[DFT (r2SCAN)] Pd2CuSn (I4/mmm): heat of formation = -0.39 eV/atom
[r2SCAN+rVV10] NaI (Fm-3m), temperature: 300: Γ_4ph/Γ_total of heat-carrying phonons at room temperature (r2SCAN, BTE) = 32 %, Λ_50 at room temperature (phonon BTE, r2SCAN) = 19.7 nm
[derived from a calculation of effective masses (r2SCAN on HSE06+D3's structure, without spin-orbit coupling)] LuBr3 (R-3): max(m_e*, m_h*)/min(m_e*, m_h*) from r2SCAN mean effective masses = 1.16
[DFT (r2SCAN)] CeTaN3 (R3c): ρ = 9.38 g/cm3, energy of cohesion = 6.78 eV/atom
[anisotropic Eliashberg theory in PBEsol] HfSb (P2_13): superconducting transition temperature from anisotropic Eliashberg theory = 0.0 K
[DFT (r2SCAN)] AcTh2 (P-3m1): heat of formation = 0.11 eV/atom
[DFT (r2SCAN)] BaCl2 (P4/nmm) (remark: without LO-TO splitting): highest phonon wavenumber at q = 0 (without LO–TO splitting) = 215 cm-1
[DFT (r2SCAN)] Hf6RuPb2 (P-62m): magnetization M = 0.00 μ_B/atom
[DFT (r2SCAN)] TiRe2 (I4/mmm): magnetization M = 0.00 μ_B/atom
[r2SCAN+rVV10] MgGa2I4 (C2/m): computed minimum direct energy gap = 2.47 eV
[DFT (r2SCAN)] LaLuSc2O6 (P21/m): heat of formation = -3.80 eV/atom
[rev-vdW-DF2] LuRhCl6 (P312): magnetization M = 0.00 μ_B/atom
[r2SCAN+rVV10] ThZrN2 (R-3m): heat of formation = -1.88 eV/atom
[DFT-PBEsol] MoTcZn (I4mm): logarithmically averaged phonon energy ħω_log = 17.1 meV, London penetration depth λ_L in the clean limit = 62 nm, ξ_clean = 19 nm, spread of SC gap Δ(k) over the FS = 49 %, electron–phonon coupling constant times mean square phonon energy = 373 meV²
[DFT-PBEsol] Ni2Zn3 (I4/mmm): intrinsic resistivity at 300 K = 5.6 micro-ohm cm
[r2SCAN+rVV10, averaged at 300 K] BiCuHgS3 (Pc): average effective mass of holes = 1.64 m0
[phonons alone in r2SCAN, at 300 K] β-MoGe2: electron mean free path at room temperature = 23.2 nm
[r2SCAN, static, by perturbation theory] BaAuBH4 (R3m): powder d_eff in the static limit = 14.71 pm/V, static second-harmonic d coefficient for like polarizations in the most favorable direction = 19.78 pm/V
[HSE06+D3] Cd3PI2Br (Pm): average volume per atom = 33.0 A^3/atom
[DFT (r2SCAN)] KInCl3 (P312), window: 120 400: phonon frequency ω of the strongest Raman-active mode with 120 < ω < 400 cm⁻¹ = 171 cm-1, Raman efficiency of the most intense line between 120 and 400 cm⁻¹ = 145.3 10⁻⁹ per cm and steradian, total Raman efficiency S_tot in the 120–400 cm⁻¹ window without LO lines = 393.1 10⁻⁹ per cm and steradian, integrated intensity of the strongest Raman peak between 120 and 400 cm⁻¹ relative to the whole spectrum = 22 %, maximum zone-center phonon frequency without the nonanalytic correction = 313 cm-1
[DFT (r2SCAN)] Al3AsS6 (R3): magnetization M = 0.00 μ_B/atom
[DFT (r2SCAN)] Na2TlBi (Fm-3m): ρ = 6.82 g/cm3, decomposition energy (negative if stable) = -25 meV/atom, energy of cohesion = 2.01 eV/atom
[DFT (r2SCAN)] beta-FeB (Pnma): largest local moment = 2.19 μB, saturation magnetisation μ_0M_s = 0.00 T, spin polarization ratio at the Fermi energy (absolute value) = 0.0 %, lowest energy among non-FM spin configurations, referenced to FM = -11 meV per magnetic atom [measured: ordered moment 1.1 μB (for Fe, 4 K, magnetisation), saturation moment per atom 0.56 μB (extrapolated to 0 K)]
[r2SCAN+rVV10] Cs2NaRhF6 (Fm-3m): heat of formation = -2.69 eV/atom
[r2SCAN+rVV10] PbTa2O6 (P-31m): average volume per atom = 14.3 A^3/atom
[hybrid DFT (HSE06)] SrHfN2 (P4/nmm): computed band-gap energy = 2.60 eV
[DFT (r2SCAN)] Ti3Tc2H2 (I4/mmm): current spin polarization (I_maj − I_min)/(I_maj + I_min) = 0.0 %
[hybrid DFT (HSE06)] CsSnBr2Cl (P21/c): computed band-gap energy = 3.00 eV [measured: CsSnBr2Cl (alloy, Pm-3m): band gap 2.1 eV (diffuse reflectance)]
[PBEsol, with the gap widened to HSE06's] Li3Zn2SbO6 (C2/m), carriers: electrons: ion-clamped dielectric constant (E_g increased to the HSE06 value) = 3.4, static dielectric constant ε_0 with a scissor correction to the HSE06 gap = 19.0
[r2SCAN+rVV10] ZrI3 (P6_3/mcm): minimum ħω_p over polarizations = 0.76 eV, fraction of incident solar radiation absorbed by a flat surface = 74 %, −ε′/ε″ (633 nm) = 0.00, R(633 nm) = 15 %, T_vis (daylight, 10 nm thick film) = 88 %, reflectance difference between polarizations at 633 nm = 14 points
[DFT-PBEsol] Sc2Tl2C (P-3m1): ρ = 8.71 g/cm3, DOS at E_F = 0.52 per eV per atom
[phonons alone in PBEsol, at 300 K] ThCr2Si2-type BaRu2As2: electron mean free path at room temperature = 10.5 nm